Ca-Y-Zn compound Ca2YZn6 (P6/mmm)
functional: r2SCAN
V/N: 21 Å³ per atom

AgTe2Se3 (I4/mmm)
functional: r2SCAN+rVV10
V/N: 25 Å³ per atom

AlSCl (Pca21)
functional: r2SCAN+rVV10
V/N: 24 Å³ per atom

ordered CoGa0.25Al0.75 (Pmmm)
functional: r2SCAN
V/N: 11 Å³ per atom

Cu2AgAu6 (C2/m)
functional: r2SCAN
V/N: 16 Å³ per atom

YMg14Fe (Amm2)
functional: r2SCAN
V/N: 23 Å³ per atom

CaLa9Cr5Ti5O30 (P1)
functional: r2SCAN+U
V/N: 12 Å³ per atom

Sc-Pd compound ScPd7 (Fm-3m)
functional: r2SCAN
V/N: 15 Å³ per atom

GeNb3Te6 (Pnma)
functional: r2SCAN+rVV10
V/N: 27 Å³ per atom

potassium lithium neptunium selenide (KLiNpSe3) (P21/m)
functional: r2SCAN+rVV10
V/N: 28 Å³ per atom

silver copper sulfide (Ag5CuS3) (C2/m)
functional: r2SCAN
V/N: 20 Å³ per atom

cesium lithium calcium iodide (Cs2Li2CaI6) (C2/m)
functional: r2SCAN+rVV10
V/N: 44 Å³ per atom

calcium lanthanum sulfide (CaLa5S6) (C2/m)
functional: r2SCAN+rVV10
V/N: 25 Å³ per atom

Li4P2S6 (P-3m1)
functional: r2SCAN
V/N: 18 Å³ per atom
observed: Li4P2S6 (P321): volume = 17.53 Å³/atom (298 K, diffraction)

Sr-Rh-Zn compound Sr3Rh2Zn (R-3c)
functional: r2SCAN
V/N: 28 Å³ per atom

manganese aluminum boride (Mn5Al2B2) (Cmce)
functional: r2SCAN
V/N: 11 Å³ per atom

titanium vanadium hydride (TiVH4) (P4/mmm)
functional: r2SCAN
V/N: 7 Å³ per atom

Sr-Co-Ga compound SrCoGa (C2/m)
functional: r2SCAN
V/N: 24 Å³ per atom

Ti3PdPt2In2Al (Amm2)
functional: r2SCAN
V/N: 17 Å³ per atom

Sr-Ga-Al compound Sr2Ga2Al (C2/m)
functional: r2SCAN
V/N: 28 Å³ per atom

GdSc(BO3)2 (R-3)
functional: r2SCAN
V/N: 11 Å³ per atom

ZrPdAgIn (F-43m)
functional: r2SCAN
V/N: 18 Å³ per atom

Pd7AlP2Te2 (I4/mmm)
functional: r2SCAN
V/N: 18 Å³ per atom

scandium niobium germanide (Sc2Nb3Ge3) (Amm2)
functional: r2SCAN
V/N: 18 Å³ per atom